DFT results

Q: What does DFT (r2SCAN) give for the TiWFe4BeSi (213) surface (space group I41md, No. 109) (spin-paired calculation) (remark: may be polar)?
A: The surface energy per unit area is 3.64 J m⁻².

Task: estimate the DFT (r2SCAN) result for Sc8ThSi2S9 (space group C2/m).
Answer: G 47 GPa and Young's modulus of elasticity 117 GPa

Task: estimate the r2SCAN+U result for the SrBi2O4 (100) surface (space group C2/m, No. 12).
Answer: surface energy per unit area 0.06 J m⁻²

Q: What does DFT (r2SCAN) give for the Ag2S (100) surface (space group P212121, No. 19)?
A: The surface energy per unit area is 0.32 J m⁻².

Q: What does hybrid DFT (HSE06) give for GdMg11TiSi11O36 (space group Pm, No. 6)?
A: The computed VBM–CBM gap is 3.30 eV.

Task: estimate the DFT (r2SCAN) result for Sr3(BO3)2 (space group R-3c, No. 167).
Answer: theoretical density 4.26 g/cm^3, decomposition energy (negative if stable) -80 meV per atom and cohesive energy 6.24 eV per atom

Q: What does DFT (r2SCAN) give for the CaLaMgTaO6 (110) surface (space group Pc, No. 7)?
A: The surface energy per unit area is 1.45 J m⁻².

Task: estimate the r2SCAN+U result for ZnCoVO4 (space group Imma, No. 74).
Answer: largest local moment 2.58 μ_B, Js 0.00 T and energy by which FM order is favored over the best competing order -2 meV per magnetic atom

Q: What does DFT-PBEsol give for MgSiO3 (space group C2/m, No. 12)?
A: The bulk modulus K is 133 GPa.
Measurements on MgSiO3 (orthorhombic distorted perovskite, Pnma) find a bulk modulus of 251 GPa (single crystal, 300 K, single-crystal XRD in DAC).

Q: What does r2SCAN, against HSE06's band edges give for interstitial argon in kyanite (Al2SiO5)?
A: The donor transition level below the conduction band minimum is 6.21 eV, the acceptor ionization energy is 7.37 eV and the ionization energy of the deepest defect level, measured from the nearer band edge is 1.48 eV.

Q: What does DFT (r2SCAN) give for the (001) surface of YNi3Zn9 (space group C2/m) (no spin)?
A: The work function φ is 4.14 eV.

Q: What does DFT (r2SCAN) give for SnWO4 (space group P213)?
A: The hole self-trapping energy is 0.94 eV and the hole polaron level depth (ε_pol − E_VBM) is 2.56 eV.

Task: estimate the DFT (r2SCAN) result for Li2BaMgTe3 (space group C2/m, No. 12).
Answer: G 15 GPa and Young's modulus of elasticity 38 GPa

Q: What does DFT (r2SCAN) give for the delafossite AgScO2 (01-12) surface?
A: The surface energy per unit area is 0.85 J m⁻².

Task: estimate the G0W0 from r2SCAN result for Mg3NF3 (space group Pm-3m).
Answer: minimum vertical band gap from one-shot GW with spin-orbit coupling 7.11 eV and computed energy difference between the lowest direct and fundamental quasiparticle gaps (G₀W₀ including spin–orbit coupling) 0.00 eV

Q: What does DFT (r2SCAN) give for Co2N (space group Pnnm, No. 58)?
A: The G is 98 GPa and the Young's modulus of elasticity is 252 GPa.

Task: estimate the r2SCAN+rVV10 result for CsPd5SnTe2 (space group P4/mmm, No. 123).
Answer: computed VBM–CBM gap 0.00 eV

Q: What does DD-r2SCANH give for Al3O4(OH) (space group P1, No. 1)?
A: The computed VBM–CBM gap is 9.37 eV.

Q: What does DFT (r2SCAN) give for Ir6Pt2B8I (space group C2/m, No. 12)?
A: The V/N is 15.6 Å^3/atom.

Task: estimate the DFT (r2SCAN) result for ZnAlON (space group R32, No. 155).
Answer: bulk modulus K 142 GPa

Q: What does DFT (r2SCAN) give for the Hf3NbC4 (100) surface (space group Pm-3m, No. 221)?
A: The surface energy per unit area is 1.75 J m⁻².

Q: What does hybrid DFT (HSE06) give for Sr4Bi3F17 (space group R-3, No. 148)?
A: The computed VBM–CBM gap is 6.42 eV.

Q: What does DFT (r2SCAN) give for Pd3Te2 (space group Cmcm, No. 63)?
A: The theoretical density is 9.62 g/cm^3, the decomposition energy (negative if stable) is 63 meV per atom, the cohesive energy is 3.70 eV per atom and the DOS at EF is 0.52 per eV per atom.
In the lab, Pd3Te2 (Cmcm) shows a density of 9.87 g/cm³ (Rh3Te2 type, X-ray density, X-ray diffraction).

Task: estimate the DFT (r2SCAN) result for NbGaSi (space group Cmcm, No. 63).
Answer: formation enthalpy -0.48 eV per atom